DFT results

Calculations on cubic potassium calcium fluoride with DFT (r2SCAN) (remark: doubtful) yield a hole effective mass mh* harmonically averaged over directions of 3.720 m0.
Calculations on ordered Mg0.5Zn0.5F2 (I41md) with GLLB-SC (remark: doubtful) yield a hole effective mass mh* harmonically averaged over directions of 2.952 m0.
With DFT (PBEsol), we obtain for Ca4SeO3 (Pm-3m) a hole effective mass mh* harmonically averaged over directions of 0.568 m0, an isotropic shear modulus μ (Hill approximation) of 57.69 GPa, a Hill Young's modulus EH of 140.1 GPa, a max. Γ phonon freq. (computed cell) of 412.5 cm-1, a VRH Poisson's ratio of 0.214 and a longitudinal sound velocity vl (polycrystalline) of 6.751 km/s.
With DFT (LDA), we obtain for layered lithium cobalt oxide (R-3m) (at 10 GPa) (remark: doubtful) a hole effective mass mh* harmonically averaged over directions of 3.147 m0.
Calculations on zinc-blende ZnS (F-43m) (at 12 GPa) with GLLB-SC yield a hole effective mass mh* harmonically averaged over directions of 0.401 m0. As measured, ZnS (zincblende, F-43m) at ambient pressure has a hole mass of 0.59 m_e (300 K).
With DFT (LDA), we obtain for wurtzite BeO (P63mc) (at 12 GPa) a hole effective mass mh* harmonically averaged over directions of 1.055 m0.
With WC, we obtain for boron nitride (BN) (F-43m) (-3% biaxial strain in the (110) plane) a hole effective mass mh* harmonically averaged over directions of 0.527 m0, an E_strain of 36.55 meV/atom and an average in-plane stress (tensile positive) of -34.54 GPa.
With DFT (r2SCAN), we obtain for InAlO3 (R3m) (+2.4% biaxial strain in the (0001) plane) (remark: doubtful) a hole effective mass mh* harmonically averaged over directions of 1.649 m0.
Calculations on Li4HI3 (Pm-3m) with DFT (PBEsol) yield a hole effective mass mh* harmonically averaged over directions of 1.213 m0, an isotropic shear modulus μ (Hill approximation) of 15.81 GPa, a Hill Young's modulus EH of 38.51 GPa, a max. Γ phonon freq. (computed cell) of 338.2 cm-1, a VRH Poisson's ratio of 0.218 and a longitudinal sound velocity vl (polycrystalline) of 3.458 km/s.
Calculations on cubic potassium bismuthide (Fm-3m) (at 1.5 GPa) with DFT (r2SCAN) (remark: doubtful) yield a hole effective mass mh* harmonically averaged over directions of 0.464 m0.
Calculations on ordered Sc0.75Al0.25N (I4/mmm) (-1% biaxial strain in the (001) plane) with DFT (PBEsol) (remark: doubtful: the gap is so narrow that the bands may be inverted) yield a hole effective mass mh* harmonically averaged over directions of 0.298 m0.
Calculations on CaZn2As2 (P-3m1) (on the lattice of CaZn2P2) with DFT (PBEsol) yield a hole effective mass mh* harmonically averaged over directions of 0.159 m0.
With PBE+D3(BJ), we obtain for brucite MgH2O2 (P-3m1) a hole effective mass mh* harmonically averaged over directions of 1.296 m0, an isotropic shear modulus μ (Hill approximation) of 42.67 GPa, a Hill Young's modulus EH of 102.3 GPa, an elastic constant C11 of 164.3 GPa and an elastic constant C12 of 46.27 GPa. Experiment gives MgH2O2 (P-3m1) a shear modulus of 33.4 GPa (Brillouin elastic constants), a C11 of 156.7 GPa (brucite, trigonal, single crystal, 300 K, Brillouin scattering) and a C12 of 44.4 GPa (brucite (CdI2-type, trigonal), single crystal, 300 K, Brillouin spectroscopy).
Calculations on wurtzite CdSe (P63mc) (at 2 GPa) with DFT (PBE) yield a hole effective mass mh* harmonically averaged over directions of 0.182 m0. Measurements on CdSe (P63mc) at ambient pressure find a hole mass of 0.6 m_e (density-of-states).
With DFT (r2SCAN), we obtain for hexagonal lanthanum oxysulfide a hole effective mass mh* harmonically averaged over directions of 1.583 m0.
Calculations on Ca4S3O (Pm-3m) with DFT (LDA) yield a hole effective mass mh* harmonically averaged over directions of 0.627 m0.
With PW91, we obtain for B1 rubidium chloride a hole effective mass mh* harmonically averaged over directions of 1.708 m0.
Calculations on Zr2As2S (P-3m1) with DFT (PBE) (remark: doubtful: the gap is so narrow that the bands may be inverted) yield a hole effective mass mh* harmonically averaged over directions of 0.224 m0.
With DFT (PBEsol), we obtain for zinc-blende aluminum phosphide (F-43m) (-0.5% biaxial strain in the (001) plane) a hole effective mass mh* harmonically averaged over directions of 0.345 m0, an E_strain of 0.428 meV/atom and an average in-plane stress (tensile positive) of -0.636 GPa.
With DFT (PBEsol), we obtain for Ga2AlAs3 (I-4m2) (+1.5% uniaxial strain along [100]) a hole effective mass mh* harmonically averaged over directions of 0.116 m0, an E_strain of 1.650 meV/atom and a σ (uniaxial, tension positive) of 1.566 GPa.
With DFT (LDA), we obtain for zinc silicon nitride (ZnSiN2) (R-3m) (+0.8% biaxial strain in the (0001) plane) a hole effective mass mh* harmonically averaged over directions of 0.667 m0.
With WC, we obtain for KCdP (P4/nmm) (remark: doubtful) a hole effective mass mh* harmonically averaged over directions of 0.513 m0.
With AM05, we obtain for CaGeN2 (R-3m) a hole effective mass mh* harmonically averaged over directions of 0.833 m0.
With mBJ, we obtain for CdCSe3 (R-3c) (remark: doubtful) a hole effective mass mh* harmonically averaged over directions of 0.913 m0.
With DFT (PBE), we obtain for rock-salt calcium selenide (+1.5% uniaxial strain along [001]) a hole effective mass mh* harmonically averaged over directions of 0.405 m0, an E_strain of 1.742 meV/atom and a σ (uniaxial, tension positive) of 1.340 GPa.
With DFT (PBEsol), we obtain for ordered Cd0.5Mg0.5Te (R3m) a hole effective mass mh* harmonically averaged over directions of 0.254 m0, an isotropic shear modulus μ (Hill approximation) of 12.78 GPa, a Hill Young's modulus EH of 34.56 GPa, an elastic constant C11 of 60.18 GPa and an elastic constant C12 of 30.83 GPa.
With r²SCAN+D4, we obtain for ordered AlP0.5Sb0.5 (P3m1) (at 1 GPa) a hole effective mass mh* harmonically averaged over directions of 0.282 m0.
With DFT (r2SCAN), we obtain for zinc-blende gallium phosphide (+0.8% biaxial strain in the (001) plane) a hole effective mass mh* harmonically averaged over directions of 0.221 m0, an E_strain of 1.210 meV/atom and an average in-plane stress (tensile positive) of 1.191 GPa. When unstrained GaP (F-43m) is measured, the hole mass is 0.6 m_e (single value).
Calculations on wurtzite boron phosphide (+0.8% biaxial strain in the (11-20) plane) with SCAN yield a hole effective mass mh* harmonically averaged over directions of 0.357 m0, an E_strain of 1.629 meV/atom and an average in-plane stress (tensile positive) of 3.686 GPa.
With DFT (LDA), we obtain for CsNa3Cl4 (Pm-3m) (remark: doubtful) a hole effective mass mh* harmonically averaged over directions of 0.803 m0.
With DFT (LDA), we obtain for wurtzite zinc telluride (P63mc) (at 3 GPa) a hole effective mass mh* harmonically averaged over directions of 0.227 m0. In experiments on ZnTe (F-43m) at ambient pressure, the hole mass is 0.68 m_e.
With DFT (LDA), we obtain for ordered Mg0.5Zn0.5Se (P3m1) a hole effective mass mh* harmonically averaged over directions of 0.328 m0, an isotropic shear modulus μ (Hill approximation) of 20.45 GPa, a Hill Young's modulus EH of 55.08 GPa, an elastic constant C11 of 89.26 GPa and an elastic constant C12 of 47.38 GPa.